Computed values

MS0 run on Hg2Zn3S3Te2 [Cm] finished: theoretical band gap = 0.00 eV
HSE06 run on Ga4AlN4P [Imm2, No. 44], neutral phosphorus vacancy (V_P), calculated in a cell of 50 atoms finished: DOS near E_F (about ±0.4 eV) = 0.077 states/eV per atom
PET-OMAD-S (machine-learned potential) run on CsNaZnS2 [C2/c, No. 15] finished: volume = 25.7 Å3/atom
HSE06+D3(BJ) run on SbSeCl [R-3m, No. 166], lead incorporated on the antimony sublattice (Pb_Sb), site fraction 1/8 (remark: doubtful: a missing or small moment may come from starting with too little spin, or none) finished: theoretical widest DOS gap near the Fermi level E_F = 0.947 eV, theoretical E_LUMO − E_HOMO = 0.000 eV
mBEEF run on Fe5Si [P4/mmm, No. 123] finished: net magnetization = 2.02 Bohr magnetons per atom
LDA run on MgScZn3 [P21/m, No. 11], neutral native scandium interstitial (Sc_i), calculated in a cell of 40 atoms finished: DOS near E_F (about ±0.4 eV) = 0.543 states/eV per atom
MACE-MPA-0 (machine-learned potential) run on Hf3Zr2C2N3 [I4mm, No. 107], neutral carbon vacancy (V_C) (next to 5 Hf and 1 Zr), 50-atom supercell, referenced to the pure elements finished: E_f = 2.15 eV
r2SCAN run on Pt2Zn4AlSi(11-20) [P-6m2, No. 187], 10.4-Å-thick slab finished: mean distance to the closest neighbouring atom = 2.493 Å, z_max − z_min of the slab's atomic positions = 8.631 Å, shortest interatomic distance = 2.309 Å
PBEsol run on BaPdRhGe2 [I-4m2], neutral Ge-on-Rh antisite, 25-atom cell finished: DOS near E_F (about ±0.4 eV) = 0.527 states/eV per atom
r2SCAN+SOC run on Cs5F4Cl [C2/m, No. 12] finished: theoretical smallest valence-to-conduction band gap at the same k-point = 5.706 eV
PBEsol run on ScB4(1 0 0) [P4/mbm, No. 127], 6.9-Å-thick slab finished: DOS near E_F (about ±0.2 eV) = 0.175 states/eV per atom
r2SCAN-L run on TiRh7 [Fm-3m, No. 225], zirconium incorporated on the titanium sublattice (Zr_Ti), site fraction 1/4 finished: DOS near E_F (about ±0.4 eV) = 1.024 states/eV per atom
PBEsol run on Co2Pt2Ni3 [R-3m, No. 166] finished: C13 = 138.3 GPa, C33 = 413.3 GPa, C44 = 95.03 GPa, maximum local spin moment = 1.814 Bohr magnetons, Hill-averaged Poisson ratio = 0.297
r2SCAN run on Co2AuCu3Sn6 [P312], (11-20) surface, 3.5 Å film finished: DOS near E_F (about ±0.2 eV) = 0.758 states/eV per atom
LDA run on LaCu2P2(10-11) [P-3m1, No. 164], 12.1-Å-thick slab (remark: doubtful: it includes the strain energy of another functional's geometry) finished: specific surface energy = 0.77 J/m2
PBEsol run on ytterbium dibromide [Pnnm, No. 58] finished: volume = 30.7 Å3/atom; vs observed: volume 33.46 Å³/atom (diffraction)
TM run on HfW2TiO8 [Imm2], neutral Hf-on-W antisite (site 1 of 2), 36-atom cell finished: DOS near E_F (about ±0.4 eV) = 0.311 states/eV per atom
r2SCAN+rVV10 run on beta-RbCrCl3(1 0 0), 6.0-Å-thick slab (remark: not the ground state) finished: E_vac − E_CBM = 2.82 eV
PBEsol run on Ti4CuZn, slab cut parallel to the (110) plane, around 10 angstroms thick, outermost copper swapped out for silver finished: net magnetization = 0.25 Bohr magnetons per atom
LDA run on Ti3Te [Pm-3m, No. 221] finished: theoretical band gap = 0.00 eV
SOGGA run on Nb5Te4 [I4/m], (110) surface, 7.3 Å film (remark: doubtful: it includes the strain energy of another functional's geometry) finished: specific surface energy = 0.61 J/m2
MACE-MPA-0 (machine-learned potential) run on Fe4Pt4Ni [I4/mmm, No. 139] finished: C44 = 109.7 GPa, Hill-averaged Poisson ratio = 0.325, polycrystalline longitudinal elastic wave velocity v_l = 4.563 km/s, transverse elastic wave velocity in the polycrystal = 2.322 km/s, θ_D from elastic constants = 323.1 K
HISS run on UNi4Pt [R3m, No. 160] (remark: doubtful: it includes the strain energy of another functional's geometry) finished: UPt5–UNi5 mixing energy (F-43m endmembers as reference) = 21.44 meV atom⁻¹
r2SCAN run on Ga3AlSb4 [Pm, No. 6], indium incorporated on the aluminum sublattice (In_Al), site fraction 1/4 finished: theoretical widest DOS gap near the Fermi level E_F = 0.373 eV, theoretical E_LUMO − E_HOMO = 0.373 eV
PBEsol run on Ba2Zn6Sn3 [P31m, No. 157], cesium incorporated on the barium sublattice (Cs_Ba), site fraction 1/6 finished: DOS near E_F (about ±0.4 eV) = 0.297 states/eV per atom
LDA run on Ag2CuAlSe4 [I-4, No. 82], neutral oxygen in an interstitial position (O_i), 32-atom supercell, referenced to the pure elements (remark: doubtful: it includes the strain energy of another functional's geometry) finished: E_f = -1.37 eV
r2SCAN+D3(BJ)-ATM run on rubidium hexafluorogermanate [P63mc, No. 186], neutral native rubidium interstitial (Rb_i), calculated in a cell of 36 atoms (remark: doubtful) finished: net magnetic moment of the simulation cell (spin only) = 0.440 Bohr magnetons, maximum local spin moment = 0.159 Bohr magnetons
r2SCAN run on Ba2ZnAl(11-20) [R3m, No. 160], 8.9-Å-thick slab finished: specific surface energy = 0.52 J/m2
r2SCAN run on Ta3NbV2C3 [Cm, No. 8], neutral tantalum vacancy (Vac_Ta) (site 3 of 3), calculated in a cell of 27 atoms finished: DOS near E_F (about ±0.4 eV) = 0.490 states/eV per atom
r2SCAN run on hexagonal titanium diboride, lithium incorporated on the titanium sublattice (Li_Ti), site fraction 1/8 finished: energy of substitution = 3.44 eV
vdW-DF3-opt1 run on AuBi2As, slab cut parallel to the (11-20) plane, ~10 Å thick, indexed on the ordered crystal's axes, outermost Au replaced by Cu finished: theoretical band gap = 0.00 eV
r2SCAN run on Sr3Ta2O7 [I4/mmm, No. 139], neutral boron in an interstitial position (B_i), calculated in a cell of 24 atoms finished: largest host-atom relaxation distance = 1.736 Å